DFT results

According to PET-OMAD-S+D3(BJ) (machine-learned potential), Sc<sub>4</sub>Te<sub>3</sub>SeS<sub>3</sub> in C2, monoclinic (remark: without LO-TO splitting) has a maximum zone-center phonon frequency (no LO-TO splitting) of 356 cm⁻¹.

At the r²SCAN+D3(BJ)-ATM+SOC level, BaGaAlSe<sub>4</sub> in P4/nbm, tetragonal (-0.75% biaxial strain in the (001) plane) shows a computed minimum direct band gap of 2.535 eV.

At the vdW-DF-cx level, CdYAsSe in R3m, rhombohedral shows a bulk elastic modulus of 48 GPa.

According to SevenNet-l3i5+D3(BJ) (machine-learned potential), Zn<sub>2</sub>TiPbO<sub>6</sub> in R3, rhombohedral has a volume per atom of 11.4 Å³ per atom.

At the TM level, MoRu<sub>2</sub>Co in P4/mmm, tetragonal shows a computed E<sub>gap</sub> of 0.00 eV.

According to r²SCAN+rVV10, CaRu<sub>2</sub>Al<sub>3</sub> in P4/mmm, tetragonal (remark: doubtful: it includes the strain energy of another functional's geometry) has a ΔE<sub>f</sub> of -0.53 eV atom⁻¹.

According to PET-OMat-S (machine-learned potential), Mg5Au3 in Cmmm has a ΔE<sub>f</sub> of -0.51 eV atom⁻¹.

At the HSE12s level, Cs4H4SSe2Te in Cm, monoclinic shows a computed E<sub>gap</sub> of 3.57 eV.

According to PBEsol, In<sub>3</sub>PAs<sub>2</sub> in Imm2, orthorhombic has an arithmetic mean of the Voigt and Reuss shear moduli of 28.02 GPa, a polycrystalline Young's modulus (Hill) of 72.56 GPa, a ν<sub>H</sub> of 0.295, a hardness (Vickers, empirical estimate) of 4.231 GPa, a speed of sound (longitudinal, polycrystalline) of 4.247 km s⁻¹ and a transverse elastic wave velocity in the polycrystal of 2.291 km s⁻¹.

At the PBEsol level, ordered TiTa<sub>0.5</sub>Nb<sub>0.5</sub>C<sub>2</sub> in Pmm2, orthorhombic shows a ΔE<sub>f</sub> of -0.83 eV atom⁻¹.

At the PBEsol level, Ba<sub>2</sub>ZnO<sub>3</sub> in Pnma, orthorhombic shows a bulk elastic modulus of 77 GPa.

At the r2SCAN level, CaMgAg<sub>4</sub> in F-43m, cubic shows a room-temperature resistivity of 11.9 μΩ cm.

Experiment gives InBi (P4/nmm) a volume of 29.88 Å³/atom (diffraction). At the PET-OMat-S (machine-learned potential) level, zinc blende InBi shows a volume per atom of 40.4 Å³ per atom.

According to r2SCAN, Al<sub>7</sub>P<sub>4</sub>As<sub>3</sub> in R3, rhombohedral has a volume per atom of 21.5 Å³ per atom.

At the SevenNet-0 (machine-learned potential) level, Zr<sub>2</sub>CuH<sub>2</sub> in I4/mmm, tetragonal (remark: without LO-TO splitting) shows a maximum zone-center phonon frequency (no LO-TO splitting) of 1011 cm⁻¹.

According to BEEF-vdW, AgHg<sub>2</sub>GaTe<sub>4</sub> in I-42m, tetragonal (-1.2% biaxial strain in the (001) plane) has a volume per atom of 35.1 Å³ per atom.

According to r2SCAN, Pt2Ge in P63/mmc (on the lattice of Ni2Ge) (remark: without LO-TO splitting) has a maximum zone-center phonon frequency (no LO-TO splitting) of 363 cm⁻¹.

At the HSE06+D3 level, ZrCl<sub>4</sub> in I-42m, tetragonal (at 4 GPa) shows a computed minimum direct band gap of 5.437 eV.

According to optB86b-vdW, BaAuGa<sub>3</sub> in I4mm, tetragonal has a density of electronic states g(E) within roughly 0.2 eV on either side of the Fermi level of 0.424 states/eV per atom.

According to vdW-DF-cx, CrC<sub>4</sub> in P4/mnc, tetragonal (remark: doubtful: it includes the strain energy of another functional's geometry) has a ΔE<sub>f</sub> of 0.98 eV atom⁻¹.

At the r2SCAN level, In2TiO5 in Cmcm shows a lowest zone-center optical phonon frequency (negative if imaginary) of 90.04 cm⁻¹, an average κ<sub>L</sub> at 300 K of 5.412 W/(m·K) and an average κ<sub>L</sub> at 300 K (isotopically pure) of 5.416 W/(m·K).

At the r2SCAN level, FrAuSe in Cmcm, orthorhombic (remark: without LO-TO splitting) shows a maximum zone-center phonon frequency (no LO-TO splitting) of 240 cm⁻¹.

At the HSE06+D3(BJ) level, VSeCl in P21/m (remark: doubtful: the cell isn't fully relaxed) shows a computed E<sub>gap</sub> of 1.27 eV.

At the r2SCAN level, AlB<sub>2</sub>N<sub>3</sub> in P3m1, trigonal (at 5 GPa) shows a relative change in volume ΔV/V<sub>0</sub> of -1.633 %.